DFT results

hexagonal germanium dioxide was studied in DFT (PBEsol) (remark: doubtful), where its hole effective mass mh* harmonically averaged over directions equals 5.216 mₑ.

Experiment gives CuI (F-43m) a highest zone-centre phonon of 133 cm⁻¹ (single crystal, 80 K, Raman). Within DFT (PBE), wurtzite copper(I) iodide (remark: without LO-TO splitting) is found to have a maximum zone-center phonon frequency (no LO-TO splitting) of 137 cm-1.

ScBi2FeO6 [R3, no. 146] was studied in PET-OMat-S (machine-learned potential) (remark: not the ground state), where its incompressibility equals 103 GPa.

tantalum ditelluride (TaTe2) [P63/mmc, no. 194] was studied in DFT (LDA), where its D(E) averaged from about 0.2 eV below to about 0.2 eV above EF equals 0.922 states/eV per atom.

Hf8C5 [R-3m, no. 166] was studied in rev-vdW-DF2, where its D(E) averaged from about 0.4 eV below to about 0.4 eV above EF equals 0.391 states/eV per atom.

Within hybrid DFT (HSE06), LiCuFBr [P3m1, no. 156] is found to have a calculated Eg (direct) of 3.154 eV.

A two-dimensional crystal of WSSe (in-plane strain: +1%, biaxial) was studied in DFT (PBEsol), where its energy relative to the unstrained structure equals 2.923 meV atom⁻¹ and its mean in-plane 2D stress (positive = tensile) equals 1.623 N/m.

Within MACE-MPA-0 (machine-learned potential), MnFeCo [I4mm, no. 107] (-1% [110] uniaxial strain) is found to have a mean atomic volume of 11 A^3/atom.

Li6NBr3 [C2/m] was studied in DFT (PBE), where its density ρ equals 2.585 g/cm3, its mean nearest-neighbour distance equals 2.119 Å, its cell parameter a equals 8.357 Å, its length of lattice vector b equals 8.058 Å, its cell length c equals 6.786 Å and its angle β between the conventional lattice vectors a and c equals 123.9 °.

Within DFT (PBE), rhombohedral BiFeO3 [R3c] (+0.5% biaxial strain in the (0001) plane) (remark: doubtful: the k-points may have missed a band edge, or a crossing of bands) is found to have a hole effective mass mh* harmonically averaged over directions of 3.280 mₑ.

As measured, NbN (hexagonal epsilon-NbN, P63/mmc) has a Poisson's ratio of 0.272 (ceramic, 300 K, ultrasonic interferometry), a longitudinal speed of sound of 8.77 km/s (ceramic, 300 K, ultrasonic interferometry), a transverse speed of sound of 4.91 km/s (ceramic, 300 K, ultrasonic interferometry) and a Debye temperature of 738 K (ceramic, 300 K, from elastic constants, ultrasonic interferometry). niobium nitride (NbN) [I41md, no. 109] was studied in DFT (r2SCAN), where its elastic stiffness constant C33 equals 646.0 GPa, its elastic stiffness constant C44 equals 221.0 GPa, its VRH Poisson's ratio equals 0.203, its longitudinal acoustic velocity (polycrystalline average) equals 8.974 km/s, its S-wave velocity of the polycrystalline material equals 5.475 km/s and its ΘD (elastic) equals 812.7 K.

Within PW91, Be2RuPt [P4/mmm] (at 8 GPa) is found to have a D(E) averaged from about 0.2 eV below to about 0.2 eV above EF of 0.591 states/eV per atom and a ⟨vF⟩ of 4.980 10⁵ m/s.

CuHgSBr [Pmma, no. 51] (ε_biax = +1% in the (100) plane) was studied in DFT (LDA), where its electron effective mass m* equals 0.33 mₑ.

Within DFT (PBEsol), calcium titanate (CaTiO3) [P4mm, no. 99] (remark: without LO-TO splitting) is found to have a maximum zone-center phonon frequency (no LO-TO splitting) of 658 cm-1.

Within DFT (r2SCAN), YScGa2O6 [P-3m1, no. 164] (ε_biax = -3% in the (10-10) plane) is found to have an electron effective mass m* of 0.39 mₑ.

Within HSE06+D3(BJ)-ATM, LaSc2RuO6 [R3, no. 146] (shear strain of +2.25% between the [0001] and [1-100] directions) is found to have a largest local magnetic moment (spin contribution) of 0.647 μ_B.

In the lab, Ga0.5Al1.5O3 (alloy, R-3c) shows a band gap of 7.88 eV (film, XPS energy-loss onset). Within DFT (PBEsol), ordered Ga0.5Al1.5O3 [R3, no. 146] (at the lattice parameters of ScAl3O6) is found to have a calculated Eg (direct) of 4.324 eV.

Within DFT (PBE), PZT 50/50 (Pb2ZrTiO6) [Imm2, no. 44] (shear strain of +1.5% between the [010] and [001] directions) is found to have a calculated Eg (direct) of 2.794 eV.

Within PET-OMat-S (machine-learned potential), vacancy-ordered double perovskite Rb2MoCl6 (remark: without LO-TO splitting) is found to have a maximum zone-center phonon frequency (no LO-TO splitting) of 316 cm-1.

ordered WGe0.5Si1.5 [Cm, no. 8] (uniaxially strained by +2% along [001], zero transverse strain) was studied in DFT (r2SCAN), where its D(E) averaged from about 0.2 eV below to about 0.2 eV above EF equals 0.093 states/eV per atom, its energy relative to the unstrained structure equals 6.965 meV atom⁻¹ and its longitudinal stress in uniaxial tension (+) or compression (−) equals 7.968 GPa.

InGa2PAs2 [P3m1, no. 156] (+1% [11-20] uniaxial strain) was studied in PET-OMat-S (machine-learned potential), where its lowest q = 0 optical phonon frequency ν_opt (minus sign if imaginary) equals 44.33 cm-1.

Within DFT (r2SCAN), CoAuSn8 [C222, no. 21] is found to have a formation energy from the elements of 0.0 eV atom⁻¹.

TaSiC2 [P3m1] was studied in TPSS, where its calculated electronic band gap equals 0.0 eV.

Within MACE-MPA-0 (machine-learned potential), Li2SbNbO6 [P4/mmm] is found to have a lowest q = 0 optical phonon frequency ν_opt (minus sign if imaginary) of -220.9 cm-1.